AMSET without the carriers' screening of phonons (r2SCAN's bands fitted to HSE06's, without spin-orbit coupling) gives Ba3SbBO3 (space group P63/mmc) (temperature: 900, bands: hse06, carriers: holes, doping: 19) a S (AMSET, p = 10¹⁹ cm⁻³, T = 900 K) of 522 uV/K, a p-type PF_max (AMSET, 900 K) of 4.3 μW/(cm K²), a peak thermoelectric power factor (PF) for holes along the most favorable axis calculated with AMSET at 900 K of 10.4 μW/(cm K²), an AMSET p-type PF_best/PF_worst at 900 K and the optimal doping for the best axis of 8.1 and a p-type zT_max at 900 K for an assumed κ<sub>lat</sub> of 0.35. DFT-HSE06 gives BiCa<sub>2</sub>F (space group P2<sub>1</sub>/c, monoclinic) a theoretical smallest direct gap of 1.56 eV. Boltzmann equation in r2SCAN, with In's mass set to 40 gives InPd<sub>2</sub>O<sub>4</sub> (space group I4<sub>1</sub>/a, tetragonal) (temperature: 300, mass of: In, mass: 40.0) (remark: without scattering by electrons; metallic, and in good metals electrons carry most of the heat; the lattice part leaves out scattering by electrons, so may be too high) a Tr(κ<sub>ph</sub>)/3 at room temperature from the phonon Boltzmann equation at the r2SCAN level, with one atomic species assigned a different mass of 8.37 W m⁻¹ K⁻¹, a maximum directional κ<sub>L</sub> at room temperature from the r2SCAN phonon Boltzmann transport equation with one element's mass modified of 9.54 W m⁻¹ K⁻¹, a r2SCAN BTE phonon thermal conductivity κ<sub>ph</sub> in the direction of poorest heat conduction at room temperature, with one element assigned a different mass of 6.03 W m⁻¹ K⁻¹, a ratio of maximum to minimum directional lattice thermal conductivity at room temperature from the Boltzmann transport equation with r2SCAN and an altered atomic mass for one element of 1.58, an orientationally averaged lattice thermal conductivity κ<sub>l</sub> at room temperature with monoisotopic elements and mass substitution on one species (Peierls–Boltzmann equation, r2SCAN) of 8.51 W m⁻¹ K⁻¹ and a κ<sub>L</sub> along a at room temperature (BTE, r2SCAN, one element's mass modified) of 9.54 W m⁻¹ K⁻¹. When As2S3 (P21/c) is measured, the density is 3.46 g/cm³ (monoclinic, 298 K). When As2S3 (phase not stated) is measured, the smallest direct gap is 2.8 eV (single crystal, absorption). HSE06+D3 gives arsenic trisulfide (space group P2<sub>1</sub>/c, monoclinic) a theoretical smallest direct gap of 2.75 eV, a density of 3.75 g cm⁻³ and an energy relative to the most stable decomposition products of -30 meV/atom. r2SCAN, for the best-conducting or the mean polarisation gives InMg<sub>2</sub>Sr<sub>3</sub> (space group P-3m1, trigonal) a first plasmon energy E<sub>p</sub> (best-conducting or mean polarisation) of 9.77 eV. DFT-r2SCAN gives CuSi<sub>2</sub>P<sub>3</sub> (space group Cc, monoclinic) a κ<sub>ph</sub>,a (300 K, r2SCAN BTE) of 25.99 W m⁻¹ K⁻¹, a b-axis lattice thermal conductivity at room temperature from the Boltzmann transport equation with r2SCAN of 22.62 W m⁻¹ K⁻¹, a lattice thermal conductivity κ<sub>L</sub> in the c direction at room temperature from the phonon BTE with the r2SCAN functional of 24.63 W m⁻¹ K⁻¹, a phonon MFP at 50% of cumulative κ<sub>L</sub> at room temperature from the Boltzmann transport equation with r2SCAN of 511.2 nm, a lattice contribution to the thermal conductivity at room temperature (directional average, single isotope per element, r2SCAN + BTE) of 24.79 W m⁻¹ K⁻¹ and a 4ph share of heat-carrying phonon scattering at room temperature in r2SCAN of 4.77 %. Experimentally, InAuY (P-62m) has a volume of 22.24 Å³/atom (diffraction). DFT-r2SCAN predicts that InAuY (space group P-62m, hexagonal) has an average volume per atom of 22.8 Å3/atom. DFT-r2SCAN predicts that Sn<sub>4</sub>Mg<sub>7</sub>La<sub>3</sub> (space group C2/m, monoclinic) has a formation energy of -0.52 eV per atom. r2SCAN+rVV10 gives ordered CuGa<sub>0.5</sub>Al<sub>0.5</sub>Te<sub>2</sub> (space group I-4, tetragonal) a r2SCAN-BTE phonon thermal conductivity at room temperature, maximised over all directions of 12.23 W m⁻¹ K⁻¹. r2SCAN with independent particles and HSE06's gap, at long wavelengths gives MgCu<sub>2</sub>SiSe<sub>3</sub>S (space group Cm, monoclinic) an IPA birefringence Δn(0) in the static limit of 0.100 and a n(0) (IPA) of 2.54. AMSET (on r2SCAN's bands) gives BaGe4O9 (space group P321) (wavelength: 193, thickness: 2000, diameter: 50, bias: 3, gap: HSE06, bands: semilocal, shift: 0.98) (remark: with an input set by hand) a photodiode electron mobility μ<sub>n</sub> of 33.4 cm2/V·s and a hole drift mobility in the photodiode of 1.0 cm2/V·s. DFT-r2SCAN predicts that the (010) In<sub>3</sub>MgSc<sub>4</sub> surface (space group Pmma, orthorhombic) has a surface energy σ of 1.25 J m-2.